RuSe2 in P6_3/mmc; PBE+D3(BJ); bulk modulus 55 GPa
TiWAl6 in P4/mmm; PET-MAD-S 1.6 (machine-learned potential); bulk modulus 122 GPa
Ba2MnCrO6 in P4/mmm; DFT-PBEsol (remark: not the ground state); bulk modulus 175 GPa
TaGe in P6_3/mmc; revPBE; bulk modulus 110 GPa
NaAu2 in Fd-3m; DFT-PBEsol; bulk modulus 88 GPa
NbTi3Si2Ge2 in Pmmm; PET-OMat-S (machine-learned potential); bulk modulus 127 GPa
Mg4GeSiO8 in F-43m; rigid-ion Morse (force field); bulk modulus 174 GPa
SnGeS2 in R3m; rev-vdW-DF2; bulk modulus 42 GPa
Cd2SeTe in R3m; MACE-MPA-0 (machine-learned potential); bulk modulus 36 GPa
ZrS2 in P-3m1; DFT (LDA); bulk modulus 47 GPa [lab value: bulk modulus = 32.7 GPa (powder, synchrotron XRD without pressure medium)]
CuPb3Se2Te2 in Pm; SevenNet-0 (machine-learned potential); bulk modulus 36 GPa
SnGe2SeTe2 in P3m1; PET-OMAD-S (machine-learned potential); bulk modulus 40 GPa
Cd5S2Se2Te in I-4m2; DFT-PBEsol; bulk modulus 53 GPa
Nb4Ni3P8 in P-4m2; SevenNet-l3i5 (machine-learned potential); bulk modulus 225 GPa
rutile (TiO2); CHGNet 0.3.0 (machine-learned potential); bulk modulus 196 GPa [lab value: bulk modulus = 215.5 GPa (rutile, adiabatic, ultrasonic)]
CoAgCu2 in P2/m; PET-OMat-S (machine-learned potential); bulk modulus 131 GPa
CrFeB8 in P2/m; MACE-MPA-0 (machine-learned potential); bulk modulus 275 GPa
Zn3SeTe2 in P3m1; PET-OMAD-S (machine-learned potential); bulk modulus 53 GPa
Sn2GeAl5 in P3m1; PET-MAD-S 1.6 (machine-learned potential); bulk modulus 56 GPa
Ti2NiCu in P21/m; EAM (force field); bulk modulus 114 GPa
PtAg2Au3 in P4mm; EAM (force field); bulk modulus 140 GPa
Ni2NCl in P-4m2; PET-OMat-S (machine-learned potential); bulk modulus 78 GPa
GeSnSeTe in R3m; PET-OMat-S (machine-learned potential); bulk modulus 29 GPa
SnPbGe2 in P-4m2; MACE-MPA-0 (machine-learned potential); bulk modulus 36 GPa